Simulation summary

Task: estimate the r²SCAN result for the Y-Ga compound YGa₃ in Pm3̄m, No. 221.
Answer: softest optical mode frequency at q = 0 (negative if unstable) 76.65 cm⁻¹

Q: What does PET-OMat-S (machine-learned potential) give for KCrOsO₆ (potassium chromium osmium oxide) in P312, No. 149?
A: The softest optical mode frequency at q = 0 (negative if unstable) is 91.32 cm⁻¹.

Task: estimate the PBEsol result for MgAl2GeO6 in R-3.
Answer: softest optical mode frequency at q = 0 (negative if unstable) 203.8 cm⁻¹, mean high-frequency relative permittivity 3.180, energy at which optical absorption first reaches 10 per micrometre 5.349 eV, R(589 nm) 8.819 %, refractive index at 589 nm 1.845 and k at 589 nm 0.000

Q: What does MACE-MPA-0 (machine-learned potential) give for ZnAl4As4Se in R3m?
A: The softest optical mode frequency at q = 0 (negative if unstable) is 47.01 cm⁻¹.

Task: estimate the MACE-MPA-0 (machine-learned potential) result for Ag₅NO₄Se in P4/nmm, No. 129.
Answer: softest optical mode frequency at q = 0 (negative if unstable) 33.86 cm⁻¹

Q: What does MACE-MPA-0 (machine-learned potential) give for Ba2AgB2S6 in C2/m?
A: The softest optical mode frequency at q = 0 (negative if unstable) is 47.81 cm⁻¹.

Task: estimate the PET-OMat-S (machine-learned potential) result for Hg₂SSe₂Zn in P3m1, No. 156.
Answer: softest optical mode frequency at q = 0 (negative if unstable) -104.5 cm⁻¹

Q: What does PET-OMat-S (machine-learned potential) give for the Y-Ti-Co compound Y₃TiCo₈ in R3m, No. 160?
A: The softest optical mode frequency at q = 0 (negative if unstable) is 66.62 cm⁻¹.

Task: estimate the MACE-MPA-0 (machine-learned potential) result for AsAu₂Mg₂Sb in P3m1, No. 156.
Answer: softest optical mode frequency at q = 0 (negative if unstable) 33.70 cm⁻¹

Q: What does SevenNet-0 (machine-learned potential) give for AsNaO₆Sc₂ in R3, No. 146?
A: The softest optical mode frequency at q = 0 (negative if unstable) is 132.4 cm⁻¹.

Q: What does PET-OMat-S (machine-learned potential) give for Ca2RuPtO6 in C2/m?
A: The softest optical mode frequency at q = 0 (negative if unstable) is 104.5 cm⁻¹.

Q: What does MACE-MPA-0 (machine-learned potential) give for the Nb-Ta-Mo compound Nb₂Ta₃Mo₄ in P3̄m1, No. 164?
A: The softest optical mode frequency at q = 0 (negative if unstable) is 103.0 cm⁻¹.

Q: What does MACE-MPA-0 (machine-learned potential) give for Ba₃O (barium oxide) in Cmme, No. 67?
A: The softest optical mode frequency at q = 0 (negative if unstable) is 31.23 cm⁻¹.

Task: estimate the PBEsol result for HfSeI2 in R3m (remark: doubtful: it relaxed to a cell whose proportions differ from the given one's by over 8%).
Answer: softest optical mode frequency at q = 0 (negative if unstable) 79.34 cm⁻¹, mean high-frequency relative permittivity 8.531 and directionally averaged long-wavelength refractive index 2.921

Q: What does AM05 give for AgPbI₃ (silver lead iodide) in Cmcm, No. 63?
A: The softest optical mode frequency at q = 0 (negative if unstable) is -27.29 cm⁻¹.

Task: estimate the SG4 result for the Nb-Cu compound NbCu₂ in I4/mmm, No. 139.
Answer: softest optical mode frequency at q = 0 (negative if unstable) 158.8 cm⁻¹

Task: estimate the PBEsol result for LuF₃ (lutetium fluoride) in Pm3̄m, No. 221 (-1.2% uniaxial strain along [001]).
Answer: softest optical mode frequency at q = 0 (negative if unstable) 79.23 cm⁻¹, mean high-frequency relative permittivity 2.037, directionally averaged long-wavelength refractive index 1.427 and signed birefringence (nε − nω) -0.001
In the lab, unstrained LuF3 (Pnma) shows an electronic permittivity of 2.529 (along a, 295 K, polarized infrared reflectance) and a refractive index of 1.525 (at 589 nm).

Q: What does PBEsol give for Ca4SbS2Cl in I4/mmm?
A: The softest optical mode frequency at q = 0 (negative if unstable) is 76.77 cm⁻¹.

Task: estimate the MACE-MPA-0 (machine-learned potential) result for the Hf-Mn-Ni compound Hf₂MnNi₂ in Immm, No. 71.
Answer: softest optical mode frequency at q = 0 (negative if unstable) 79.90 cm⁻¹

Task: estimate the PBEsol result for the Sr-La compound Sr₅La in P4/mmm, No. 123.
Answer: softest optical mode frequency at q = 0 (negative if unstable) 35.12 cm⁻¹

Q: What does PBEsol give for a freestanding sheet of AlSe (aluminum selenide) (-1% biaxial strain in its plane)?
A: The softest optical mode frequency at q = 0 (negative if unstable) is 56.58 cm⁻¹.

Task: estimate the MACE-MPA-0 (machine-learned potential) result for IKO₆Pt in P312, No. 149.
Answer: softest optical mode frequency at q = 0 (negative if unstable) 93.27 cm⁻¹

Q: What does EAM (force field) give for the Co-Pt compound CoPt₃ in Pmmn, No. 59?
A: The softest optical mode frequency at q = 0 (negative if unstable) is 73.08 cm⁻¹.

Q: What does PBEsol give for Ni3Ag in Pm-3m?
A: The softest optical mode frequency at q = 0 (negative if unstable) is 144.7 cm⁻¹.